At the r2SCAN meta-GGA level, tetragonal germanium carbide [P4̄m2, no. 115] shows a near-Fermi-level density of states (DOS, window half-width ≈ 0.2 eV) of 0.221 states/eV per atom. At the HSE06 hybrid DFT level, Ca5Bi2O2 [P4/mmm] shows a calculated direct band gap of 1.359 eV and a median energy of optical transitions of 4.620 eV. At the r2SCAN+D3(BJ) level, zincblende magnesium telluride shows an atomic volume of 33.1 Å³/atom. In the lab, MgTe (P63mc) shows a volume of 33.00 Å³/atom (diffraction). According to DFT (PBEsol), hexagonal intermetallic CoSn₈ [P6̄2m, no. 189] has a bulk modulus B0 of 55 GPa. At the r2SCAN meta-GGA level, Nb₆Co₇ mu phase (at p = 15 GPa) shows a volume change of -8.139 %. According to r2SCAN-L, trigonal silver cerium nitride Ag₂CeN₂ [P3̄m1, no. 164] ((0001) in-plane biaxial strain of +1.2%) has an atomic volume of 15.4 Å³/atom. At the LAK level, hexagonal Nb₄GaC₂Sb [P6̄m2, no. 187] (at p = 3 GPa) shows a near-Fermi-level density of states (DOS, window half-width ≈ 0.2 eV) of 0.343 states/eV per atom. According to DFT (PBEsol), orthorhombic intermetallic Ti₅VAg₈ [Cmmm, no. 65] ((001) in-plane biaxial strain of +2.4%) (remark: not the ground state) has a lattice constant a of 4.744 Å, a length of lattice vector b of 21.78 Å, a lattice parameter c of 4.563 Å, a calculated density of 8.126 g/cm³, a nearest-neighbor distance averaged over all atoms of 2.747 Å and a minimum first-shell distance around Ti of 2.731 Å.